Task: estimate the PET-OMat-S (machine-learned potential) result for Al2NP (P3m1) (+2.25% [0001]/[1-100] shear strain).
Answer: energy relative to the unstrained structure 1.172 meV per atom and τ_shear 1.025 GPa

Q: What does rigid-ion Morse (force field) give for cobalt zinc oxide (CoZnO2) (P3m1) (biaxially strained by +1.5% in the (0001) plane, cell otherwise fixed) (remark: not the ground state)?
A: The energy relative to the unstrained structure is 4.963 meV per atom and the mean biaxial stress (tension positive) is 4.339 GPa.

Q: What does PBEsol give for ordered PbZr0.5Hf0.5O3 (P4mm)?
A: The enthalpy of formation is -2.61 eV per atom.

Task: estimate the PBEsol result for WPt intermetallic (R-3m).
Answer: electronic density of states near the Fermi level (within about 0.2 eV) 0.849 states/eV per atom and mean Fermi velocity ⟨vF⟩ 6.090 10⁵ m/s

Task: estimate the r²SCAN result for ordered Ba0.5Sr0.5ZrO3 (Amm2) (+1.12% [100]/[010] shear strain).
Answer: computed bandgap 3.79 eV

Task: estimate the r²SCAN result for IrPt (R-3m).
Answer: ρ 21.74 g/cm^3, average nearest-neighbor distance ⟨dNN⟩ 2.744 Å, cell parameter a 2.767 Å, lattice parameter c 13.38 Å and shortest interatomic distance involving Pt 2.744 Å

Task: estimate the PBEsol result for pyrochlore Y2Mn2O7 (ferromagnetic order).
Answer: max. atomic spin moment ms 2.775 μB

Task: estimate the PET-MAD-S 1.6 (machine-learned potential) result for ordered InP0.5As0.5 (Cm).
Answer: average volume per atom 27.0 Å3/atom

Task: estimate the optB88-vdW result for wurtzite BN.
Answer: average volume per atom 6.0 Å3/atom
As measured, BN (F-43m) has a volume of 5.91 Å³/atom (diffraction).

Task: estimate the PBE+D3(BJ) result for ordered Mg0.5Hg0.5I2 (P-4m2) (-0.75% equibiaxial strain in (001)).
Answer: minimum optical phonon frequency ω_min at the Γ point (imaginary modes negative) 14.94 cm-1

Task: estimate the PET-OMAD-S (machine-learned potential) result for ordered MgGe0.5Si0.5N2 (P2_1) (biaxially strained by +1% in the (010) plane, cell otherwise fixed).
Answer: energy relative to the unstrained structure 2.881 meV per atom and mean biaxial stress (tension positive) 3.964 GPa

Task: estimate the GW (G0W0 from PBE) result for hexagonal CrSi2.
Answer: computed bandgap 0.45 eV
Experiment gives it a band gap of 0.35 eV.

Q: What does PBEsol give for Ni4B3 (Pnma) (+0.8% biaxial strain in the (010) plane)?
A: The d_max from B to its first coordination shell is 2.410 Å and the strain perpendicular to the (010) plane is -0.933 %.

Q: What does PBEsol give for M'-YTaO4 (+1.6% equibiaxial strain in (001))?
A: The energy relative to the unstrained structure is 5.054 meV per atom and the mean biaxial stress (tension positive) is 4.085 GPa.

Task: estimate the r2SCAN+D3(BJ) result for Hf2ZrS3Se3 (P3m1).
Answer: computed minimum direct band gap 1.347 eV

Q: What does LDA give for copper zinc indium antimonide (CuZnInSb2) (Pmmm) (at a pressure of 6 GPa) (remark: doubtful)?
A: The Fermi-level density of states is 0.398 states/eV per atom.

Q: What does PBE give for Na4Tl2CSe (R-3m)?
A: The enthalpy of formation is 0.19 eV per atom.

Q: What does HSEsol give for ZrSSe (C2/m) (in the SnSSe lattice)?
A: The computed bandgap is 1.16 eV.
As measured, unstrained ZrSSe (alloy, P-3m1) has a band gap of 1.32 eV (optical absorption).

Q: What does PBE+D3(BJ) give for ordered W0.5Mo0.5SSe (Cm)?
A: The average volume per atom is 18.6 Å3/atom.

Task: estimate the PBEsol result for A15 Nb3Ga.
Answer: ρ 8.631 g/cm^3, average nearest-neighbor distance ⟨dNN⟩ 2.635 Å, cell parameter a 5.118 Å and average of the 14 shortest interatomic distances from the Nb site 2.974 Å
In experiments on it, a = 5.17 Å (A15).

Task: estimate the PW91 result for rock-salt VN (Fm-3m).
Answer: ν_VRH 0.283, longitudinal wave velocity of the polycrystalline aggregate 9.333 km s⁻¹, shear sound speed (polycrystalline) 5.136 km s⁻¹ and θD from the mean sound velocity 826.1 K
In experiments on it, the Debye temperature is 527 K (NaCl type, 298 K, diffraction, X-ray Debye-Waller factors). In experiments on VN (Fm-3m), the Poisson's ratio is 0.256 (film, VRH average of measured elastic constants).

Task: estimate the rev-vdW-DF2 result for ordered NaCl0.5I0.5 (Amm2).
Answer: computed bandgap 2.99 eV

Task: estimate the PBEsol result for ordered InSe0.75S0.25 (Pm-3m) (+3% [111] uniaxial strain, lateral dimensions fixed).
Answer: computed bandgap 0.00 eV

Task: estimate the PBE+D3(BJ) result for potassium niobium chloride (KNbCl6) (P2_1).
Answer: average volume per atom 29.0 Å3/atom